HSE run on Hf5Sc3In in Fmm2 finished: calculated band-gap energy = 0.00 eV
GGA-PBEsol run on monoclinic MoZr4 in C2/m, no. 12 finished: bulk modulus B_0 = 109 GPa
r²SCAN run on rhombohedral NbScP2 in R3m, no. 160 finished: a = 3.569 Å, c lattice constant = 18.79 Å, theoretical density = 4.804 g/cm3, average nearest-neighbor distance = 2.546 Å
PET-OMAD-S (machine-learned potential) run on Au2AgIn2Sn in P-4m2, -2.25% biaxial strain in the (001) plane finished: ΔE vs. the undeformed cell = 3.164 meV/atom, ⟨σ_∥⟩ (tension positive) = -0.960 GPa
LDA (VWN) run on tetragonal Co4Cr in I4/m, no. 87 (remark: doubtful) finished: mean density of states in a window of roughly ±0.4 eV centred on E_F = 1.511 states/eV per atom, spin polarization near E_F = -29.14 %, largest local magnetic moment (spin contribution) = 1.226 μ_B
HSE run on NbAu2 in P6/mmm, at 8 GPa finished: mean atomic volume = 16.4 A^3/atom; vs experimental value: NbAu2 (P6/mmm) at ambient pressure: volume = 16.89 Å³/atom (diffraction)
GFN1-xTB (tight binding) run on trigonal AlGa4ScP6 in P3m1, no. 156 finished: mean atomic volume = 22.0 A^3/atom
HSE12s run on rhombohedral Ga4InSb5 in R3m, no. 160, under an applied pressure of 6 GPa finished: calculated band-gap energy = 0.89 eV